Calculated properties

We ran PBE on tetragonal O3PbTi (P4mm) and found that its enthalpy of formation is -2.31 eV/atom. When O3PbTi (P4mm) is measured, the formation enthalpy is -1198.7 kJ/mol (macedonite, 298.15 K). When intermetallic Mg2Cu (Fddd) is calculated with rVV10, the mean atomic volume is 18.2 Å3/atom. Experimentally, it has a volume of 18.22 Å³/atom (diffraction). We ran RPBE on L21 Co2FeSi and found that its local spin moment on Co is 1.41 μ_B and its local spin moment on Fe is 2.87 μ_B. In experiments on it, the ordered moment is 1.2 μB (L2_1 full Heusler, for Co, 300 K, XMCD at L2) and the ordered moment is 2.6 μB (L2_1 full Heusler, for Fe, 300 K, XMCD at L2). When the lead oxide PbO (P4/nmm) is calculated with revPBE+D3, the lattice constant a is 4.049 Å and the unit cell dimension c is 4.864 Å. Experiment gives it a = 3.964 Å (litharge (red, α, B10 type)). We ran HSE06+D3 on the niobium selenide NbSe3 (P21/m) and found that its isotropic shear modulus is 38.9 GPa, its tensile modulus (isotropic) is 96.1 GPa, its isotropic Poisson ratio ν is 0.234, its stiffness matrix element C11 is 84.9 GPa, its stiffness matrix element C12 is 23.7 GPa and its stiffness matrix element C13 is 34.5 GPa. In the lab, it shows a Young's modulus of 250 GPa (298 K, along chain axis, vibrating reed). We ran HSE06 on cubic GaMo4S8 and found that its lattice constant a is 9.738 Å. In the lab, it shows a = 9.74 Å (diffraction). We ran r2SCAN+U+rVV10 on the molybdenum fluoride MoF5 (C2/m) and found that its net spin moment is 0.00 μ_B/atom. We ran HSE06 on Ba3GeS5 (Pnma) and found that its mean atomic volume is 27.9 Å3/atom. In experiments on it, the volume is 27.49 Å³/atom (296 K, diffraction).